Calculated properties

Crystal, Symmetry, Case, measured, Functional, Poisson's ratio (Hill average), Longitudinal speed of sound in a polycrystal [km/s], Transverse speed of sound in a polycrystal [km/s], Elastic Debye temperature [K]
Ge1 O4 Si1, "F-43m, cubic", -, -, r²SCAN, 0.366, 9.139, 4.205, 528.7
BaZrO3, Pm-3m, on the lattice of BaMoO3, "unstrained BaZrO3 (Pm-3m): Poisson's ratio 0.237 (polycrystal, 96% dense, 298 K), Debye temperature 544 K (from elastic constants, ultrasonic pulse echo)", PBE, 0.284, 7.758, 4.260, 593.7